Computed values

[HSE06+D3(BJ)] 4H-SnS2 (P63mc), Be substituting for Sn, 1 in 8: theoretical widest gap near the Fermi level = 2.000 eV, theoretical gap between filled and empty levels = 2.000 eV [experiment: undoped SnS2 (4-layer polytype, P63mc): band gap 2.22 eV (optical absorption)]
[HSE12] BiLuO3 (Pnma): theoretical widest gap near the Fermi level = 4.354 eV, theoretical gap between filled and empty levels = 4.354 eV
[HSE06] As3GaIn7P5 (P3m1): theoretical widest gap near the Fermi level = 0.880 eV, theoretical gap between filled and empty levels = 0.880 eV
[PBEsol] CdGeO4Zn (Cm), neutral cadmium vacancy defect (v_Cd) (5-fold site), 28-atom supercell: theoretical widest gap near the Fermi level = 1.098 eV, theoretical gap between filled and empty levels = 0.000 eV
[mTASK] strontium orthostannate (Cmce): theoretical widest gap near the Fermi level = 4.831 eV, theoretical gap between filled and empty levels = 4.831 eV [experiment: optical gap 4.6 eV (roughly, at an unstated temperature, by optical absorption)]
[HSE06] Al2GaP3 (P21), zinc substitutional on gallium (Zn_Ga), 1-in-4 replacement: theoretical widest gap near the Fermi level = 2.195 eV, theoretical gap between filled and empty levels = 0.000 eV
[evGW0@r²SCAN] LaN2OTa (Pmc21), carbon substitutional on nitrogen (C_N) (4-fold site), 1-in-16 replacement (remark: doubtful): theoretical widest gap near the Fermi level = 0.747 eV [experiment: undoped LaN2OTa (perovskite): optical gap 2.0 eV (powder, 298 K, diffuse reflectance onset)]
[r²SCAN+D3(BJ)-ATM] C3GaNSi3 (Pm), indium substitutional on gallium (In_Ga), 1-in-4 replacement: theoretical widest gap near the Fermi level = 2.981 eV, theoretical gap between filled and empty levels = 2.981 eV
[HSE06] Ca6Se8Zr (Fm-3m): theoretical widest gap near the Fermi level = 2.538 eV, theoretical gap between filled and empty levels = 2.538 eV
[PBEsol] scheelite-type SrMoO4 (I41/a), Zn substituting for Mo, 1 in 8: theoretical widest gap near the Fermi level = 2.743 eV, theoretical gap between filled and empty levels = 0.417 eV
[PBEsol] CaIn2O6Sn (R3), neutral native calcium interstitial (Ca_i), 30-atom supercell: theoretical widest gap near the Fermi level = 1.020 eV, theoretical gap between filled and empty levels = 0.000 eV
[MS-PBEl] La2NiZnO6 (C2/m): theoretical widest gap near the Fermi level = 1.072 eV, theoretical gap between filled and empty levels = 1.072 eV
[r²SCANh] zircon-type scandium vanadate: theoretical widest gap near the Fermi level = 3.929 eV, theoretical gap between filled and empty levels = 3.929 eV [experiment: optical gap 3.49 eV (77 K, lowest band of the luminescence excitation spectrum)]
[r2SCAN] Cd3Hg3MgS7 (Cm), gold substitutional on mercury (Au_Hg) (site 3 of 3), with 11.1% gold: theoretical widest gap near the Fermi level = 0.788 eV, theoretical gap between filled and empty levels = 0.000 eV
[HSE06] Pb7SSe4Te2 (C2/m), neutral selenium vacancy defect (v_Se) (site 1 of 2), 42-atom supercell: theoretical widest gap near the Fermi level = 0.860 eV, theoretical gap between filled and empty levels = 0.860 eV
[HSE06] Al3AsInSb3 (Pm): theoretical widest gap near the Fermi level = 0.843 eV, theoretical gap between filled and empty levels = 0.843 eV
[WC] Cd4HgTe6Zn (Cm): theoretical widest gap near the Fermi level = 0.309 eV, theoretical gap between filled and empty levels = 0.309 eV
[HSEsol] ferric chloride (P1), sulfur substitutional on chlorine (S_Cl) (site 3 of 6), 1-in-24 replacement: theoretical widest gap near the Fermi level = 1.787 eV, theoretical gap between filled and empty levels = 1.787 eV, net spin moment of the cell = 1 μB, largest spin moment on one atom = 3.939 μB
[mTASK] gahnite (zinc aluminate), tellurium substitutional on zinc (Te_Zn), 1-in-8 replacement: theoretical widest gap near the Fermi level = 3.047 eV, theoretical gap between filled and empty levels = 3.047 eV
[rev-vdW-DF2] ordered MoS0.5Se1.5 (P3m1), arsenic substitutional on selenium (As_Se) (site 2 of 3), with 8.33% arsenic: theoretical widest gap near the Fermi level = 0.335 eV, theoretical gap between filled and empty levels = 0.000 eV
[HSE06] Bi4MgO8 (P-1): theoretical widest gap near the Fermi level = 1.986 eV, theoretical gap between filled and empty levels = 1.986 eV
[HSE06] BaO8S2Zn (P-3), neutral native sulfur interstitial (S_i), 36-atom supercell: theoretical widest gap near the Fermi level = 5.005 eV, theoretical gap between filled and empty levels = 5.005 eV
[DD-r²SCANH] As4Ga8P3Sb (Pm): theoretical widest gap near the Fermi level = 1.167 eV, theoretical gap between filled and empty levels = 1.167 eV
[r²SCAN+D3(BJ)] Ag2Bi2O2SSe (P4mm), chlorine substitutional on sulfur (Cl_S), 1-in-4 replacement: theoretical widest gap near the Fermi level = 0.719 eV, theoretical gap between filled and empty levels = 0.000 eV